Calculated properties

According to GGA-PBEsol, ordered CdTe<sub>0.5</sub>Se<sub>0.5</sub> in P4/nmm, No. 129 (2 + 2 superlattice) has a calculated band gap of 0.00 eV.
At the PBEsol+D3(BJ) level, chalcopyrite zinc germanium diarsenide shows a calculated band gap of 0.15 eV. In the lab, it shows a band gap of 1.15 eV.
At the GGA-PBEsol level, aluminum gallium oxide (AlGaO<sub>3</sub>) in Cm, No. 8 (1 + 1 superlattice) shows a calculated band gap of 3.10 eV. Experimentally, AlGaO3 (alloy, R-3c) has a band gap of 6.45 eV (film, XPS energy-loss onset).
At the PBE0+D3(BJ) level, cubic SrZrO3 in Pm-3m shows a calculated band gap of 5.65 eV.
According to HSE, ordered Mg<sub>0.25</sub>Zn<sub>0.25</sub>Cd<sub>0.5</sub>O in P-4m2, No. 115 (1 + 1 superlattice) has a calculated band gap of 1.91 eV.
According to optB86b-vdW, an isolated sheet of BiSbSeTe<sub>2</sub> (two layers, turned 180°, Te over Se) has a calculated band gap of 0.46 eV.
At the revPBE level, cubic silver tantalate shows a calculated band gap of 1.84 eV.
According to PW91, orthorhombic TaZrGe2 in Pmmm, No. 47 has a calculated band gap of 0.00 eV.
According to GGA-PBEsol, Si<sub>6</sub>GeCSn<sub>4</sub> in Pmn2<sub>1</sub>, No. 31 (2 + 2 superlattice) has a calculated band gap of 0.00 eV.
According to HSE, an isolated sheet of MoSeTe has a calculated band gap of 1.87 eV.
At the GGA-PBEsol level, CdMgZn2Se2S2 in P3m1 (2 + 2 superlattice) shows a calculated band gap of 1.33 eV.
According to HSE06@PBE, lithium zinc telluride (Li<sub>2</sub>Zn<sub>3</sub>Te<sub>4</sub>) in P-43m, No. 215 has a calculated band gap of 2.43 eV.
At the PBE+D3(BJ)-ATM level, a sheet of MoSTe (two layers, turned 180°, Te over Mo) shows a calculated band gap of 0.00 eV.
At the optB88-vdW level, the Ni-Sn-Bi compound Ni<sub>2</sub>SnBi in P-6m2, No. 187 (3 + 3 superlattice) shows a calculated band gap of 0.00 eV.
At the HSE06@PBE level, zinc-blende gallium(III) nitride shows a calculated band gap of 2.74 eV. Measurements on it find a band gap of 3.3 eV (zincblende, low temperature).
At the RPBE level, ordered Sn<sub>0.5</sub>Ge<sub>0.5</sub>Se<sub>0.5</sub>S<sub>0.5</sub> in Cm, No. 8 (4 + 4 superlattice) (remark: doubtful: the k-points may have missed a band edge, or a crossing of bands) shows a calculated band gap of 0.22 eV.
According to HSE03, an isolated sheet of lead diiodide (PbI<sub>2</sub>) (two layers, parallel, I over I) has a calculated band gap of 2.99 eV.
According to optB88-vdW, LaYGe4 in P6/mmm (1 + 1 superlattice) has a calculated band gap of 0.00 eV.
According to DFT-LDA, SnTiSe<sub>2</sub>S<sub>2</sub> in P3m1, No. 156 (2 + 2 superlattice) (remark: doubtful: the gap is so narrow that the bands may be crossed or inverted) has a calculated band gap of 0.02 eV.
At the r²SCAN+rVV10 level, an isolated sheet of bismuth(III) telluride (Bi<sub>2</sub>Te<sub>3</sub>) (two layers, turned 180°, Te over a deeper Te) shows a calculated band gap of 0.95 eV.
According to GGA-PBE, the Ag-Pd compound AgPd in P3m1, No. 156 (2 + 2 superlattice) has a calculated band gap of 0.00 eV.
At the PW91 level, silver gold arsenide (Ag<sub>2</sub>AuAs) in Cmcm, No. 63 shows a calculated band gap of 0.00 eV.
At the DFT-LDA level, ordered W<sub>0.5</sub>Mo<sub>0.5</sub>SeS in P-6m2, No. 187 (2 + 2 superlattice) shows a calculated band gap of 0.58 eV. In the lab, W0.5Mo0.5SeS (alloy, P63/mmc) shows an optical gap of 1.74 eV (nanostructure, UV-Vis absorbance).
According to HSE06@PBE, ordered Cd<sub>0.5</sub>Hg<sub>0.5</sub>S in Pmc2<sub>1</sub>, No. 26 (1 + 1 superlattice) has a calculated band gap of 1.23 eV.